* hexagonal perovskite Ba5Nb4O15, phosphorus substitutional on oxygen (P_O) (site 3 of 3), 1 out of 15: r²SCAN (remark: doubtful: the moment doesn't fit the electron count, so bands are partly filled on this k-mesh) calculated widest DOS gap near the Fermi level EF 0.646 eV, calculated highest occupied to lowest unoccupied eigenvalue gap 0.000 eV; vs observed: undoped Ba5Nb4O15 (P-3m1): band gap 3.59 eV (powder, UV-vis diffuse reflectance)
* monoclinic K2BaBiH in P2/m, rubidium substitutional on barium (Rb_Ba), 1 out of 6: PBEsol calculated widest DOS gap near the Fermi level EF 0.543 eV, calculated highest occupied to lowest unoccupied eigenvalue gap 0.000 eV
* TiSn4S5Se5, neutral selenium vacancy (V_Se) (site 1 of 5) in a sheet, 30-atom supercell: HSE06 calculated widest DOS gap near the Fermi level EF 0.980 eV, calculated highest occupied to lowest unoccupied eigenvalue gap 0.980 eV
* orthorhombic YInO3: HSE06 calculated widest DOS gap near the Fermi level EF 4.302 eV, calculated highest occupied to lowest unoccupied eigenvalue gap 4.302 eV; vs observed: YInO3 (P63cm): band gap 3.8 eV (powder, diffuse reflectance edge)
* Cs3RbAg2Bi2 in Pm, K substituting for Cs (site 1 of 3), 16.7% K: HISS+SOC calculated widest DOS gap near the Fermi level EF 1.117 eV, calculated highest occupied to lowest unoccupied eigenvalue gap 1.117 eV
* rhombohedral Sc7CoBr12 in R-3: HSE06 calculated widest DOS gap near the Fermi level EF 1.922 eV, calculated highest occupied to lowest unoccupied eigenvalue gap 0.856 eV
* hexagonal LiO in P-6m2, neutral oxygen vacancy (V_O), 48-atom supercell: DD-RSH-CAM calculated widest DOS gap near the Fermi level EF 7.361 eV, calculated highest occupied to lowest unoccupied eigenvalue gap 7.361 eV; vs observed: undoped LiO (P63/mmc): optical gap 3.0 eV (powder, 295 K, UV/Vis diffuse reflectance)
* monoclinic Ba3In2P4 in C2/c: HISS+SOC calculated widest DOS gap near the Fermi level EF 2.067 eV, calculated highest occupied to lowest unoccupied eigenvalue gap 2.067 eV
* orthorhombic V3O7 in Pmmn: HSE06+D3(BJ) (remark: doubtful) calculated widest DOS gap near the Fermi level EF 1.886 eV
* Mg3CdZn3O7 in R3m: HSE06 calculated widest DOS gap near the Fermi level EF 2.137 eV, calculated highest occupied to lowest unoccupied eigenvalue gap 2.137 eV
* trigonal Al6P3AsSb2 in P3m1, silicon substitutional on aluminum (Si_Al) (site 4 of 6), 1 out of 18: PBEsol calculated widest DOS gap near the Fermi level EF 0.365 eV, calculated highest occupied to lowest unoccupied eigenvalue gap 0.000 eV
* orthorhombic Cd2HgZnS4 in Pmm2, neutral zinc antisite on the cadmium site (Zn_Cd), 32-atom supercell: HSE06 calculated widest DOS gap near the Fermi level EF 1.738 eV, calculated highest occupied to lowest unoccupied eigenvalue gap 1.738 eV
* KBaCoH6 in F-43m, neutral H interstitial, 36-atom cell: PBEsol calculated widest DOS gap near the Fermi level EF 1.341 eV, calculated highest occupied to lowest unoccupied eigenvalue gap 0.000 eV
* orthorhombic SrMg2Ti2O7 in Imm2: DD-r2SCANH calculated widest DOS gap near the Fermi level EF 4.556 eV, calculated highest occupied to lowest unoccupied eigenvalue gap 4.556 eV
* orthorhombic Pb5S2Se3 in Immm, neutral lead vacancy (V_Pb) (next to 2 S and 4 Se), 30-atom supercell: LDA calculated widest DOS gap near the Fermi level EF 0.501 eV, calculated highest occupied to lowest unoccupied eigenvalue gap 0.000 eV
* Cu2MnZrS4 in Fmm2, Cd substituting for Cu, 1 in 8: DD-r2SCANH (remark: doubtful) calculated widest DOS gap near the Fermi level EF 0.829 eV